* SrCaTiSnO6 (P4mm): SevenNet-l3i5+D3(BJ) (machine-learned potential) atomic volume 12.7 Å^3/atom
* MnPtNi2 (Pmm2), -0.8% biaxial strain in the (010) plane: SevenNet-0 (machine-learned potential) atomic volume 12.5 Å^3/atom
* A15 triniobium tin (Pm-3n): DFT-PBE atomic volume 18.8 Å^3/atom; vs expt.: volume 18.33 Å³/atom (diffraction)
* As3 Sn4 (R-3m): DFT-PBEsol atomic volume 24.7 Å^3/atom; vs expt.: volume 24.76 Å³/atom (diffraction)